Calculations on ThSn₂N in P4/nmm, tetragonal with r2SCAN+rVV10 yield a volume of 23.5 Å³ per atom. With DFT (r2SCAN), we obtain for NaCd₁₂In in Fm3̄c, cubic a magnetic moment per atom of 0.00 μB per atom. With DFT (r2SCAN), we obtain for TbBeGe in P6₃/mmc, hexagonal (remark: 4f moments left out) a magnetic moment per atom of 0.00 μB per atom. Calculations on Sb8O8BrCl3F4 in P1 with r2SCAN+rVV10 with the gap of HSE06, with independent particles yield a film extinction coefficient at 193 nm of 1.17 and a n (film, λ = 193 nm) of 2.25. With DFT (r2SCAN), we obtain for Rh₃PbGe₂ in P6̄2m, hexagonal a ρ of 10.41 g/cc, an atomisation energy per atom of 4.87 eV/atom and a total DOS at the Fermi energy of 0.352 per eV per atom. Calculations on BaSn₂O₅ in Cmce, orthorhombic with hybrid DFT (HSE06) yield a magnetic moment per atom of 0.00 μB per atom. Calculations on MgBeSiO₄ in Pnma, orthorhombic (spin-paired calculation) with DFT (r2SCAN) yield a formation energy per atom of -2.89 eV/atom. With DFT (r2SCAN), we obtain for Zr₄O₅N₂ in Fmm2, orthorhombic an elastic shear modulus of 97 GPa and a modulus of elasticity of 250 GPa. Calculations on Na4TeBr2 in Cmmm with DFT (r2SCAN) yield an elastic shear modulus of 6 GPa and a modulus of elasticity of 15 GPa. With r2SCAN+rVV10, we obtain for Sr2LaY2Se4I2 in I4mm a volume of 30.6 Å³ per atom. With DFT (PBEsol), we obtain for ScMoBC in Cmcm an elastic shear modulus of 152 GPa and a modulus of elasticity of 373 GPa. With Boltzmann equation in PET-OMat, on a structure that the potential relaxed and DFT didn't, we obtain for CeZr₇O₁₆ in P1, triclinic (temperature: 300) a relative weight of the Wigner coherence term in κ_lat at 300 K (BTE with an ML interatomic potential) of 22.78 %, a 4ph share of the total scattering rate of heat-carrying phonons at 300 K (phonon BTE with an ML potential) of 3.4 %, a Λ50 at 300 K (phonon BTE, MLIP) of 21.5 nm, a lattice thermal conductivity along the a axis at 300 K from the Boltzmann transport equation with a machine learning interatomic potential of 3.86 W/mK, a lattice thermal conductivity κb at 300 K from BTE calculations with an ML potential of 3.83 W/mK and a c-axis phonon thermal conductivity κph at T = 300 K (Boltzmann transport equation, MLFF) of 3.92 W/mK. Calculations on Zr₄Mo in I4/m, tetragonal with DFT (PBEsol) yield a volume of 20.6 Å³ per atom. Calculations on BaCa₂Sn₃Te₃O₁₈ in P312, trigonal (temperature: 300) with DFT (r2SCAN) yield a c-axis κ_lat at 300 K from first-principles Boltzmann transport (r²SCAN) of 2.60 W/mK. With Boltzmann equation in r2SCAN, with Pd's mass set to 65.4, we obtain for Be2PdO3 in P42/mmc (temperature: 300, mass of: Pd, mass: 65.4) a r2SCAN Boltzmann-transport lattice thermal conductivity κ_lat at 300 K, averaged over x, y and z, with the mass of one element artificially changed of 86.54 W/mK, a phonon thermal conductivity κph in the highest-κ direction at 300 K, from the Boltzmann equation with r2SCAN and a modified mass for one element of 112.76 W/mK, a smallest principal component of the lattice thermal conductivity tensor at 300 K from the Boltzmann transport equation with r²SCAN and a modified mass for one element of 34.12 W/mK, a κ_lat anisotropy ratio (max/min) at 300 K from the r2SCAN phonon BTE with mass substitution on a single element of 3.30, a mean phonon thermal conductivity of the isotopically pure crystal at 300 K from the Boltzmann transport equation in r2SCAN, with the mass of one element altered of 93.09 W/mK and an average frequency-normalised phonon broadening at 300 K from Boltzmann transport in r2SCAN with a modified mass for one element of 0.31 %. With r2SCANh, we obtain for Zn₂Ti₃O₈ in C2/m, monoclinic a calculated lowest direct bandgap of 3.79 eV, a ρ of 4.66 g/cc and a formation energy ΔEcp relative to the most competing phases of 48 meV per atom. In the lab, ZnTi1.5O4 (alloy, spinel, Fd-3m) shows a density of 4.52 g/cm³ (X-ray density). With DFT (r2SCAN), we obtain for the (123) kesterite Ag₂FeSnS₄ surface (remark: may be polar) a surface formation energy of 0.42 J m⁻². With DFT (r2SCAN), we obtain for bismuth iridate in Fd3̄m, cubic an elastic shear modulus of 90 GPa and a modulus of elasticity of 235 GPa. With r2SCAN with the gap of HSE06, with independent particles, we obtain for Zr5Ta2Nb5O5N15 in Cm a film extinction coefficient at 248 nm of 1.63 and a n (film, λ = 248 nm) of 2.82. With hybrid DFT (HSE06), we obtain for manganese selenide in P6₃mc, hexagonal a calculated lowest direct bandgap of 3.23 eV, a ρ of 4.30 g/cc and a formation energy ΔEcp relative to the most competing phases of -279 meV per atom. When MnSe (P63mc) is measured, the band gap is 3.5 eV (nanostructure, optical gap). When MnSe (α, NaCl type, Fm-3m) is measured, the density is 5.456 g/cm³ (X-ray lattice constant). Calculations on BiAsTe2S in R3m with HSE06 with spin-orbit coupling yield a single-axis share of the spin texture at the conduction band minimum in HSE06 of 50 %, a conduction-band-edge spin splitting calculated with HSE06 of 15 meV, a HSE06 band-gap energy (SOC included) of 0.20 eV, a spin splitting at the top of the valence band with the HSE06 hybrid functional of 109 meV, a linear-in-k spin-splitting parameter of the conduction band edge from HSE06 of 1.25 eV Å and a HSE06 overall share of conduction-band-edge spins along a single axis of 50 %. With harmonic phonons in HSE06 (as a correction to r2SCAN's), we obtain for SrCuBS4 in I4/mcm (element: Cu) a wavenumber of the lowest-lying q = 0 optical phonon at the HSE06 level (negative for an unstable mode) of 68 1/cm, a highest zone-centre mode wavenumber from HSE06 neglecting LO/TO splitting of 740 1/cm, a lowest phonon frequency at cell-doubling wavevectors (HSE06, negative if imaginary) of 42 1/cm, a wavenumber of the largest imaginary mode at the HSE06 level (written as negative, 0 if absent) of 0 1/cm, a highest HSE06 phonon frequency of 762 1/cm and a HSE06 mean phonon frequency ⟨ω⟩ of 282 1/cm. Calculations on silver thioarsenate in I4̄2m, tetragonal with hybrid DFT (HSE06) yield a calculated lowest direct bandgap of 1.63 eV, a ρ of 4.73 g/cc and a formation energy ΔEcp relative to the most competing phases of 11 meV per atom. Calculations on NbSeBr₃ in P2/c, monoclinic with r2SCAN's bands fitted to HSE06's (with spin-orbit coupling) yield a SOC-included HSE06 gap of the input bands of 1.68 eV.